Simulation summary

| crystal | space group | case | functional | computed energy gap [eV] | measured |
|---|---|---|---|---|---|
| TaWMo$_2$ | Immm, orthorhombic | - | HSE06 | 0.0 | - |
| YCuOSe | P4/nmm, tetragonal | - | r2SCAN | 1.8 | optical gap = 2.58 eV (tetragonal, powder, direct, diffuse reflection) |
| (11$\bar{2}$0)-oriented MgZn$_2$O$_3$ surface | P$\bar{3}$m1, trigonal | 7.5 Å thick film | optB88-vdW | 0.6 | MgZn2O3 (alloy, P63mc): band gap = 3.99 eV (film, optical transmission) |
| ZrMnIrGe | F$\bar{4}$3m, cubic | - | PBEsol | 0.3 | - |
| CaRhSi | P4/nmm, tetragonal | - | r²SCAN+SOC | 0.0 | - |
| GeSiN2O | Cc | - | HSE06 | 5.6 | - |
| (11$\bar{2}$0)-oriented PdCo$_2$NiGe$_2$ surface | P3m1, trigonal | 6.0 Å thick film | PBEsol | 0.0 | - |
| Sc$_5$Si$_3$ | I4/mcm, tetragonal | - | HSE06 | 0.0 | Sc5Si3 (P63/mcm): band gap = 0 eV (metallic, no gap) |
| (100)-oriented CaCoNiSi$_2$ surface | I$\bar{4}$m2, tetragonal | 7.7 Å thick film | HSE06 | 0.0 | - |
| CoNiCu$_2$ | P$\bar{6}$m2, hexagonal | - | HISS | 0.0 | - |
| Sr2Bi2O2Te3 | C2/m | - | vdW-DF2 | 0.9 | - |
| ZrPt$_2$Se$_5$Te | Cm, monoclinic | two-dimensional (2D) nanosheet, 2 layers thick | HSE06+D3 | 1.0 | - |